DFT results

rhombohedral ScGa2AlSe6 (scandium gallium aluminum selenide) (R3) by PBE0 => calculated band gap 2.22 eV
NaNbO3 (R3m), +0.8% biaxial strain in the (0001) plane by DFT (PBE) => calculated smallest direct gap 3.470 eV [experimental value: unstrained NaNbO3 (Pbcm): smallest direct gap = 4.45 eV (295 K, spectroscopic ellipsometry)]